DFT results

## alpha-tetrathiafulvalene (C6H4S4), at 2 GPa
LDA results
calculated band-gap energy: 0.94 eV

## Ag4InGa5 (Cm)
r²SCAN results
calculated band-gap energy: 0.00 eV

## CoPt4Ni3Si4 (Pm), -1.5% biaxial strain in the (001) plane
PBEsol results
calculated band-gap energy: 0.00 eV

## RbNa5As2 (P3m1)
r2SCAN0 results
calculated band-gap energy: 1.37 eV

## C6H10Br2HgN2S4 (P-1), at 3 GPa
DD-PBE0 results
calculated band-gap energy: 4.64 eV

## alpha-AgGaO2 (R-3m), +0.8% uniaxial strain along [0001]
HSE06 results
calculated band-gap energy: 1.99 eV
measured: unstrained AgGaO2 (α, delafossite, R-3m): band gap = 2.38 eV

## RuZrNbN2 (R3m, no. 160)
HSE06 results
calculated band-gap energy: 0.00 eV

## elpasolite Cs2NaYbCl6, +2.4% biaxial strain in the (001) plane
SOGGA11-X results
remark: 4f levels left out
calculated band-gap energy: 8.20 eV
measured: Cs2NaYbCl6 (Fm-3m): optical gap = 4.12 eV (nanostructure, UV-vis absorption)